Simulation summary

## antiperovskite Ca3SnO, (110)-plane biaxial strain: +1.5%
HSE06 results
theoretical density: 3.671 g/cm³
nearest-neighbor distance averaged over all atoms: 2.625 Å
minimum distance from Sn to its nearest neighbors: 3.396 Å
longest Sn–neighbour distance in the first coordination sphere: 3.465 Å
strain perpendicular to the (110) plane: -0.513 %

## monoclinic Cu2CdGeSSe3 in Cm, monoclinic
LAK results
remark: doubtful: it includes the strain energy of another functional's geometry
formation energy per atom: -0.48 eV per atom

## 4H-Ag in P63/mmc, hexagonal, uniaxial strain ε = +1.2% along [11-20]
MACE-MPA-0 (machine-learned potential) results
total energy per atom referenced to zero strain: 0.542 meV/atom
uniaxial stress (tension positive): 0.769 GPa

## monoclinic Mg3Hf5ZrN3 in Cm, monoclinic
PET-OMAD-S (machine-learned potential) results
V/N: 16.8 Å^3/atom

## TaTi3Au2 in Amm2
HSE06 results
calculated band gap Eg: 0.00 eV

## rhombohedral Li5HF4 in R-3m, rhombohedral, (0001)-plane biaxial strain: +1%
PBEsol results
softest optical mode frequency at q = 0 (negative if unstable): 108.0 cm-1
orientationally averaged electronic relative permittivity εr,∞: 2.374
directionally averaged long-wavelength refractive index: 1.541
birefringence (ne − no): -0.051

## monoclinic La3Te2S in C2/m, monoclinic
r2SCAN results
cell parameter a: 7.624 Å
cell parameter along the b axis: 4.402 Å
cell parameter along the c axis: 11.14 Å
theoretical density: 6.255 g/cm³
nearest-neighbor distance averaged over all atoms: 3.100 Å
S–neighbour distance averaged over the 6 closest atoms: 2.971 Å

## tetragonal Ba2CaSiO5 in P-42m, tetragonal
r2SCAN+D4 results
V/N: 16.6 Å^3/atom

## hexagonal AuCuGa2O4 in P-6m2, hexagonal, 16 GPa
PBEsol results
V/N: 10.5 Å^3/atom

## orthorhombic ordered ZnS0.75Te0.25 in Pmm2, orthorhombic
rVV10 results
formation energy per atom: -0.54 eV per atom

## triclinic Mg6SO3Se2 in P1, triclinic
mBJ results
calculated band gap Eg: 3.36 eV

## MnFe in Pmmn
WC results
density of states N(E) averaged over approximately EF ± 0.4 eV: 1.209 states/eV per atom

## orthorhombic Ni4CuAgAl2 in Cmmm, orthorhombic
r2SCAN results
calculated band gap Eg: 0.00 eV

## RbLiHgF6 in P312
PET-MAD-S 1.6 (machine-learned potential) results
elastic tensor component C44: 11.91 GPa
Hill-averaged Poisson ratio: 0.341
longitudinal sound velocity vl (polycrystalline): 3.036 km/s
polycrystalline shear wave velocity: 1.493 km/s
Debye temperature from elastic constants: 192.7 K

## δ-GaSe, uniaxial strain ε = -2% along [11-20]
GW (G₀W₀@PBEsol) results
calculated band gap Eg: 1.85 eV
measured: GaSe (P63mc): band gap 3.5 eV (film, 1 layer, 77 K, scanning tunnelling spectroscopy)

## cubic Hf2MoPt in Fm-3m, cubic
r2SCAN+D3(BJ) results
formation energy per atom: -0.68 eV per atom

## hexagonal Hf4GeC2P in P-6m2, hexagonal
rev-vdW-DF2 results
density of states N(E) averaged over approximately EF ± 0.2 eV: 0.312 states/eV per atom

## trigonal NaSnAs in P3m1, trigonal
PET-MAD-S 1.6 (machine-learned potential) results
V/N: 27.2 Å^3/atom

## monoclinic YCuSnSe2S in Cc, monoclinic, (100)-plane biaxial strain: -1.2%
PBEsol results
static relative permittivity: 44.1

## orthorhombic ZrRhPdAu in Pmmm, orthorhombic
r2SCAN results
cell parameter a: 3.827 Å
cell parameter along the b axis: 4.020 Å
cell parameter along the c axis: 4.233 Å
theoretical density: 12.69 g/cm³
nearest-neighbor distance averaged over all atoms: 2.775 Å

## rhombohedral Sb2S2Se in R-3m, rhombohedral
rVV10 results
remark: without LO-TO splitting
maximum zone-center phonon frequency (no LO-TO splitting): 258 cm-1

## YAuP in P-6m2
HSE06 results
density of states N(E) averaged over approximately EF ± 0.2 eV: 0.422 states/eV per atom
⟨vF⟩: 5.432 10⁵ m/s
Hill shear modulus: 46.21 GPa
E_VRH: 121.8 GPa
elastic tensor component C11: 195.9 GPa
elastic tensor component C12: 129.3 GPa

## orthorhombic TiCu3 in Pmmn, orthorhombic, uniaxial ε_[010] = -3%, ε⊥ = 0
PBEsol results
density of states N(E) averaged over approximately EF ± 0.2 eV: 0.649 states/eV per atom
total energy per atom referenced to zero strain: 8.720 meV/atom
uniaxial stress (tension positive): -7.881 GPa

## MnAu4 in I4/m
r2SCAN results
remark: without LO-TO splitting
maximum zone-center phonon frequency (no LO-TO splitting): 159 cm-1

## tetragonal HfNi2Si2 in I4/mmm, tetragonal, 15 GPa
r2SCAN-L results
density of states N(E) averaged over approximately EF ± 0.2 eV: 0.518 states/eV per atom

## AgTeF6 in Fm-3m
PBEsol results
formation energy per atom: -1.75 eV per atom

## tetragonal CaZnSiTe4 in I-4, tetragonal
PBEsol results
formation energy per atom: -0.50 eV per atom

## monoclinic ordered W0.8Mo0.2 in C2/m, monoclinic
SOGGA results
calculated band gap Eg: 0.00 eV

## BeNaAgSiSe4 in I-4, -2.4% uniaxial strain along [110], other dimensions held
TM results
total energy per atom referenced to zero strain: 3.187 meV/atom
uniaxial stress (tension positive): -1.072 GPa

## tetragonal Mg2ScSn in P4/mmm, tetragonal, 2 GPa
r2SCAN results
cell parameter a: 4.315 Å
cell parameter along the c axis: 4.513 Å
theoretical density: 4.194 g/cm³
nearest-neighbor distance averaged over all atoms: 3.051 Å
minimum distance from Mg to its nearest neighbors: 3.051 Å
longest Mg–neighbour distance in the first coordination sphere: 3.122 Å

## trigonal Mg3Zn3Se5Te in P3m1, trigonal
PET-OMAD-S (machine-learned potential) results
bulk modulus K: 51 GPa

## monoclinic Cs4AuCuAs2 in C2/m, monoclinic, 6 GPa
PBEsol results
remark: doubtful
static relative permittivity: 13.6